Formula & Space group & System & Functional & Remark & Theoretical electronic band gap [eV] & experiment \\
\hline
yttrium molybdenum nitride YMoN$_{3}$ & Ama2 & +0.75% biaxial strain in the (010) plane & HSE06 & - & 2.0 & - \\
Ba$_{3}$B$_{2}$Ti$_{3}$O$_{12}$ & P$\bar{6}$2m & +1.6% biaxial strain in the (0001) plane, other dimensions held & optB86b-vdW & - & 2.2 & - \\
cesium hydride & P6$_{3}$/mmc & - & r2SCAN & - & 2.6 & CsH (Fm-3m): band gap = 4.4 eV (at zero pressure) \\
calcium scandium telluride CaSc$_{2}$Te$_{3}$ & P$\bar{3}$m1 & - & HSE06 & - & 0.0 & - \\
ZrSn$_{2}$S$_{3}$Se$_{3}$ & P3m1 & -0.5% biaxial strain in the (0001) plane & HSE06+D3(BJ) & - & 1.0 & - \\
rubidium potassium lithium selenide RbKLi$_{2}$Se$_{2}$ & P4mm & on the lattice of RbKLi2S2 & DD-r2SCANH & - & 4.8 & - \\
Ca$_{2}$TlIO$_{6}$ & R3 & - & r2SCAN & - & 3.0 & - \\
delafossite silver aluminate & R$\bar{3}$m & - & HSE06 & - & 2.9 & band gap = 3.2 eV (3-layer polytype, powder, diffuse reflectance) \\
cadmium palladium platinum hydride Cd$_{2}$PdPtH$_{8}$ & C2/m & - & PBEsol & - & 0.0 & - \\
Cd5Ag & P4/mmm & - & optB88-vdW & - & 0.0 & - \\
L10 VPt & - & - & HISS & - & 0.0 & - \\
PbSbO2Br & Cmcm & - & HSE06 & - & 2.8 & PbSbO2Br (alloy, I4/mmm): band gap = 2.67 eV (UV/Vis diffuse reflectance) \\
Y$_{4}$RuCo intermetallic & I422 & on the lattice of Sc4RuCo & HSE03 & - & 0.0 & - \\
magnesium zinc oxide Mg$_{2}$Zn$_{3}$O$_{5}$ & I4/mmm & - & DD-r2SCANH & - & 4.4 & Zn0.6Mg0.4O (alloy, wurtzite, P63mc): optical gap = 4.35 eV (film, 298 K, direct-gap plot, excitonic edge, barrier layer, optical transmittance) \\
Cd$_{5}$ZnSe$_{3}$Te$_{3}$ & P3m1 & - & PBEsol & - & 0.2 & - \\
In$_{5}$Ga$_{2}$As$_{3}$Sb$_{4}$ & R3m & - & HSE06 & - & 0.0 & - \\
lead scandium tantalate & P4/mmm & on the lattice of Pb2AlTaO6 & HSE06 & - & 2.8 & - \\
Li$_{2}$Mg$_{2}$SbP & P4mm & - & PBEsol & - & 0.7 & - \\
ZrMnPt intermetallic & P4/nmm & - & HSE06 & not the ground state & 0.0 & - \\
Y$_{2}$OS$_{2}$ & Ibam & - & PBEsol & - & 0.6 & - \\
magnesium cadmium beryllium selenide Mg$_{2}$Cd$_{2}$BeSe$_{5}$ & Imm2 & - & HSE06 & - & 2.4 & - \\
Hg$_{3}$SeTe$_{2}$ & P$\bar{4}$m2 & on the lattice of Cd3SeTe2 & r2SCANh & - & 0.0 & - \\
MgScPdSn intermetallic & F$\bar{4}$3m & - & PBEsol & - & 0.0 & - \\
RhSn$_{2}$ intermetallic & I4/mcm & +2% biaxial strain in the (001) plane, other dimensions held & HISS & - & 0.0 & unstrained RhSn2 (C16, I4/mcm): band gap = 0 eV (a metal, no gap) \\
HgZnSSe & R3m & -1% biaxial strain in the (0001) plane & LDA & - & 0.0 & - \\
Zn4TaNbN6 & Cm & - & r2SCAN50 & - & 6.4 & - \\
CsGaAsH & P3m1 & on the lattice of CsGaPH & TASK & - & 2.5 & - \\
In$_{2}$Se$_{2}$S & Cm & - & GW (G0W0 from r2SCAN) & - & 1.7 & - \\
Al4P2AsSb & R3m & at 4 GPa & AK13 & - & 1.2 & - \\
lanthanum tin phosphide La$_{4}$SnP & P4/mmm & - & HSE12+SOC & - & 0.0 & - \\
Zn$_{3}$PI$_{3}$ & Pm & -1.2% uniaxial strain along [100] & HSE03 & - & 2.8 & - \\
Na2LiSe3 & Cm & - & r2SCAN+D3(BJ)-ATM & - & 1.4 & - \\